DFT results

Q: What does r2SCAN give for Ba2AgIrS4 (C2/m) (1 + 1 superlattice)?
A: The formation energy from the elements is -1.2 eV/atom.

Task: estimate the LDA result for Ga$_2$PSb (No. 8).
Answer: formation energy from the elements -0.2 eV/atom

Q: What does PET-OMAD-S (machine-learned potential) give for CdMgSeTe (No. 99) (superlattice, 4/4 stacking)?
A: The formation energy from the elements is -0.7 eV/atom.

Task: estimate the PET-MAD-S 1.6 (machine-learned potential) result for Au$_2$Sn$_2$Sr (No. 129).
Answer: formation energy from the elements -0.6 eV/atom

Task: estimate the WC result for Nb4Te4SeS (Cm) (1 + 1 superlattice) (remark: doubtful: it includes the strain energy of another functional's geometry).
Answer: formation energy from the elements -0.7 eV/atom

Q: What does PBEsol give for ZrNbFe (Pmmn) (2 + 2 superlattice)?
A: The formation energy from the elements is -0.1 eV/atom.

Q: What does r2SCAN give for As$_2$BaNiW (No. 119) (remark: doubtful: it includes the strain energy of another functional's geometry)?
A: The formation energy from the elements is -0.6 eV/atom.

Q: What does HSE06 give for Ge$_2$LaNi (No. 63)?
A: The formation energy from the elements is -0.8 eV/atom.

Q: What does PBEsol give for Y4AlGaSn4 (Pmmm) (1 + 1 superlattice)?
A: The formation energy from the elements is -0.7 eV/atom.

Task: estimate the LDA result for TaNbMo2C2 (P3m1) (remark: doubtful: it includes the strain energy of another functional's geometry).
Answer: formation energy from the elements -0.4 eV/atom

Q: What does PBEsol give for Cd5Y (Cmmm)?
A: The formation energy from the elements is -0.2 eV/atom.

Q: What does SCAN+rVV10 give for V2InC (P63/mmc) (remark: doubtful: it includes the strain energy of another functional's geometry)?
A: The formation energy from the elements is -0.5 eV/atom.

Q: What does TM give for Ge$_2$NbRu$_3$V (No. 160) (superlattice, 1/1 stacking) (remark: doubtful: it includes the strain energy of another functional's geometry)?
A: The formation energy from the elements is -0.5 eV/atom.

Task: estimate the MS2 result for CNiRh$_2$Sc (No. 123) (remark: doubtful: it includes the strain energy of another functional's geometry).
Answer: formation energy from the elements -0.3 eV/atom

When Ag3Sn (Pmmn) is measured, the formation enthalpy is -18.76 kJ/mol (298.15 K, solid-state EMF at 327-427 K).
Q: What does PBEsol give for Ag3Sn (I4/mmm)?
A: The formation energy from the elements is 0.0 eV/atom.

Task: estimate the PBEsol result for AuPd$_2$Zn (No. 123).
Answer: formation energy from the elements -0.3 eV/atom